- VOF3 (space group P2_12_12_1): r2SCAN+rVV10 vanadium 3d occupation number per atom 2.7, occupied V 3d band center relative to the valence band maximum -3.22 eV, oxygen 2p occupation number per atom 4.5, occupied O 2p band center relative to the valence band maximum -1.73 eV, fluorine 2p occupation number per atom 5.4, occupied F 2p band center relative to the valence band maximum -2.22 eV
- MgCu7 (space group Fm-3m): r2SCAN meta-GGA mean net atomic charge of Mg from Bader analysis 1.57 e, mean net atomic charge of Cu from Bader analysis -0.22 e
- CaAgPO4 (space group Cmcm): r2SCAN shifted to the HSE06 gap long-wavelength refractive index 1.76, ion-clamped dielectric constant 3.08, refractive index at a wavelength of 589 nm 1.78, long-wavelength refractive-index anisotropy 0.037, birefringence Δn at 589 nm 0.039, constringence 53
- C12H12Cl4N2Pd (space group P-1): HSE06 hybrid DFT calculated Eg (direct) 2.38 eV, calculated band gap in the presence of spin-orbit coupling 2.27 eV
- RbBiHg2Br8 (space group P-1): r2SCAN+rVV10 V/N 34.6 Å³/atom
- AgZnSb (space group C2/m): r2SCAN meta-GGA density of states at the Fermi level 0.11 per eV per atom
- RbMnIO6 (space group P312): r2SCAN meta-GGA valence-band hole effective mass within the ab plane 39 m_0
- Ag2GeO2F2 (space group C2/m): r2SCAN + spin-orbit coupling spin-splitting energy ΔE (VB) 0.00 meV, coefficient α of the SOC-induced valence-band spin splitting 0.00 eV Å, conduction-electron spin splitting 0.00 meV, linear spin-splitting coefficient of the conduction band 0.00 eV Å
- Y6Sc2Zn (space group P4_2/mnm): r2SCAN meta-GGA ρλ figure of merit along the worst transport axis 51.2 ×10⁻¹⁶ Ω m²
- Au8Zn5Ga (space group I-4): r2SCAN meta-GGA formation energy per atom -0.12 eV/atom
- Pd6AgGe (space group P4/mmm): r2SCAN meta-GGA interband imaginary permittivity ε″ at 0.5 eV 100, interband imaginary permittivity ε″ at 0.75 eV 62, interband imaginary permittivity ε″ at 1 eV 39, interband imaginary permittivity ε″ at 1.25 eV 27, interband imaginary permittivity ε″ at 1.5 eV 22, interband imaginary permittivity ε″ at 2 eV 19
- Ba2SmMoO6 (space group P-1): r2SCAN+U CBM effective mass 1.00 m_0
- Co3Pd4 (space group C2/m): r2SCAN meta-GGA (remark: metallic, and in good metals electrons carry most of the heat) Pugh's ratio B/G 2.76, longitudinal speed of sound 4.95 km s⁻¹, transverse sound velocity 2.45 km s⁻¹, mean acoustic wave velocity 2.75 km s⁻¹, Debye temperature 343 K, κ_min 0.97 W/m·K
- C13H13O5PW (space group P-1): r2SCAN meta-GGA r²SCAN energy gap without spin-orbit interaction 3.07 eV
- Sc6Rh2Sn (space group Immm): r2SCAN meta-GGA interband ε2 averaged over 800–2500 nm 38
- HfZrBiP (space group P-6m2): r2SCAN meta-GGA principal EFG component Vzz at the Hf site -3.63 ×10²¹ V/m², ηQ(Hf) 0.00, size of the Hf NMR quadrupolar coupling CQ 296 MHz, highest nuclear quadrupole resonance frequency of hafnium 63.5 MHz, principal EFG component Vzz at the Zr site -1.44 ×10²¹ V/m², ηQ(Zr) 0.00
- PbAu2Cl8 (space group I422): r2SCAN+rVV10 CBM effective mass 0.98 m_0
- Ba6Au2AsI3 (space group C2/m): r2SCAN+rVV10 arsenic 4p occupation number per atom 5.0, occupied As 4p band center relative to the valence band maximum -1.89 eV, iodine 5p occupation number per atom 5.7, occupied I 5p band center relative to the valence band maximum -4.93 eV
- CdSe (space group Pmmn): r2SCAN+rVV10 V/N 30.6 Å³/atom; vs experiment: CdSe (P63mc): volume 28.05 Å³/atom (diffraction)
- Sr2InGe2 (space group P4/mbm): r2SCAN meta-GGA interband imaginary permittivity ε″ at 0.5 eV 29, interband imaginary permittivity ε″ at 0.75 eV 34, interband imaginary permittivity ε″ at 1 eV 26, interband imaginary permittivity ε″ at 1.25 eV 22, interband imaginary permittivity ε″ at 1.5 eV 19, interband imaginary permittivity ε″ at 2 eV 19
- Mn2NbTe3 (space group P21/m): HSE06 hybrid DFT calculated energy band gap 0.93 eV
- Li3US4 (space group P2/c): r2SCAN meta-GGA mean net atomic charge of Li from Bader analysis 0.91 e, mean net atomic charge of U from Bader analysis 2.18 e, mean net atomic charge of S from Bader analysis -1.22 e
- NaCeSn2Br8 (space group P2/m): r2SCAN+U calculated Eg (direct) 2.09 eV, calculated band gap in the presence of spin-orbit coupling 2.03 eV
- FeCo2 (space group Cmcm): r2SCAN meta-GGA optical reflectivity R at 450 nm 52 %, optical reflectivity R at 550 nm 51 %, optical reflectivity R at 633 nm 53 %, optical reflectivity R at 650 nm 53 %
- TiVC (space group P3m1): r2SCAN meta-GGA titanium 3d occupation number per atom 2.8, occupied Ti 3d band center relative to the Fermi level -2.04 eV, vanadium 3d occupation number per atom 3.8, occupied V 3d band center relative to the Fermi level -2.05 eV, carbon 2p occupation number per atom 3.3, occupied C 2p band center relative to the Fermi level -3.87 eV
- Ba4Pd3NbO12 (space group R-3m): r2SCAN meta-GGA ρλ figure of merit along the worst transport axis 186 ×10⁻¹⁶ Ω m², spin polarisation of the current 100 %
- BiPd6O8 (space group Fm-3m): r2SCAN meta-GGA bulk modulus B 155 GPa
- La2BiCuSe5 (space group Cmc2_1): r2SCAN+rVV10 me* (DOS) 0.66 m_0, effective density of states in the conduction band at room temperature 1.3e+19 cm⁻³, energy difference between the first and second conduction bands 0.20 eV, mh* 1.0 m_0, hole DOS mass mdh 1.6 m_0, effective valence band density of states (300 K) 5.2e+19 cm⁻³
- BiMgO3 (space group R-3): HSE06 hybrid DFT calculated Eg (direct) 2.15 eV, calculated band gap in the presence of spin-orbit coupling 1.73 eV, calculated direct band gap with SOC 2.09 eV
- SrYPt2P2 (space group P-3m1): r2SCAN meta-GGA elastic shear modulus 48.7 GPa, E-modulus 127 GPa, Poisson ratio 0.31, crystallographic density Dx 8.50 g cm⁻³, inverse volume compressibility 105 GPa, universal anisotropy index (5G_V/GR + KV/KR − 6) 0.41
- Mg2(SO3)(SO4) (space group P-1): r2SCAN meta-GGA sulfur 3p occupation number per atom 1.6, occupied S 3p band center relative to the valence band maximum -6.12 eV, oxygen 2p occupation number per atom 5.0, occupied O 2p band center relative to the valence band maximum -3.93 eV
- U4FeGa12 (space group Im-3m): r2SCAN meta-GGA stiffness matrix element C11 179 GPa, stiffness matrix element C12 52.6 GPa, stiffness matrix element C44 72.2 GPa